Crystal	Space group	System	Theory	Remark	Computed largest gap near E_F [eV]	Computed HOMO-LUMO energy gap ΔE_HL [eV]	measured
KRbH2	P4/mmm	O substituting for H, 25% O	LDA	doubtful: the moment doesn't fit the electron count, so bands are partly filled on this k-mesh	3.451	0.000	-
NaSb	P21/c, #14	neutral O interstitial, 32-atom cell	r²SCAN	-	0.766	0.766	undoped NaSb (P21/c): band gap = 0.82 eV
CaS	R-3m, #166	P replacing S, under +1.2% of biaxial strain in the (111) plane, 1 in 16	GGA-PBE	-	1.646	0.166	undoped CaS (Fm-3m): band gap = 4.4 eV (indirect)
In2GaAlN4	P21	-	HSE06	-	1.919	1.919	-
TaNbO5	Pmc21	N substituting for O (site 1 of 5), 5% N	GGA-PBEsol	-	1.179	0.862	-
ScAlO3	R3, #146	Zr replacing Sc (site 2 of 2), 1 in 8	GGA-PBEsol	doubtful	4.392	0.000	-
MgZn2O3	P21	-	HSE06@PBE	-	3.099	3.099	MgZn2O3 (alloy, P63mc): band gap = 3.99 eV (film, optical transmission)
Ga2AsSb	Pmm2, #25	Sn replacing As (site 3 of 3), 8.33% Sn	r²SCAN	-	0.217	0.000	undoped GaAs0.5Sb0.5 (alloy, F-43m): band gap = 0.81 eV
GaScAl2O6	R3, #146	neutral Al vacancy (site 2 of 2), 40-atom cell	GGA-PBE	-	4.220	0.000	-
TiSiC2	P63mc, #186	-	GGA-PBE	-	1.026	1.026	-
Cs4PdPtC4	P-3m1, #164	-	HSE06	-	2.276	2.276	-
t-ZrO2	-	under -1.2% of biaxial strain in the (001) plane	LDA	-	4.038	4.038	unstrained ZrO2 (tetragonal, P42/nmc): band gap = 5.8 eV
BaSrTi2O6	Pm, #6	-	GGA-PBE	-	1.847	1.847	Ba0.5Sr0.5TiO3 (alloy, Pm-3m): optical gap = 3.2 eV (film, spin-coated at 8000 rpm on Si, annealed at 850 C, Tauc plot from reflectance)
KRb2Au3Sb2	R-3m	Ba substituting for K, 1 in 4	r²SCAN	-	0.967	0.000	-
Al4TeSe2S	P3m1, #156	neutral S vacancy, 32-atom cell	HSE06@PBE	-	0.914	0.914	-
Pb2ZrTiO6	P4mm	neutral O vacancy (next to 1 Ti), 30-atom cell	HSE03	-	1.975	0.000	-